| Compound | Symmetry | Theory | Mean atomic volume [Å³ per atom] | observed |
|---|---|---|---|---|
| TiMo2W3PtAl | P1, #1 | r2SCAN+SOC | 15.5 | - |
| InGa2AlO6 | R-3, #148 | PBEsol | 10.5 | - |
| Sr2ScCuO6 | Fm-3m, #225 | MS-PBEl | 12.4 | - |
| NbMoW12Al2 | C2/m, #12 | PBEsol | 15.6 | - |
| Li2NbF6 | C2/m, #12 | r2SCAN | 10.6 | Li2NbF6 (P-31m): volume = 10.95 Å³/atom (diffraction) |
| Mg3CuZn2CdSi2 | Amm2, #38 | PET-MAD-S 1.6 (machine-learned potential) | 17.1 | - |
| NaFeH3 | P63/mmc, #194 | PBEsol | 9.9 | - |
| Fr2HCl | R-3m, #166 | PBEsol | 38.1 | - |
| TiCoNiZn | I-4m2, #119 | r2SCAN | 12.0 | - |
| CuGaSnSiO6 | R3, #146 | r2SCAN | 10.2 | - |
| Ca4Mg | P-421c | PBEsol | 38.0 | - |
| Ba2SrFe2SnO9 | P-3m1 | PBEsol | 12.3 | - |
| YBi2Cu3O6 | C2/m, #12 | r2SCAN | 16.5 | - |
| Ta3V3SiGe2 | P-62m | PBEsol | 14.7 | - |
| InAl3GaBP6 | Cm, #8 | HSE06 | 19.6 | - |
| Y8CuAu5Zn2 | I4/mmm, #139 | r2SCAN | 22.7 | - |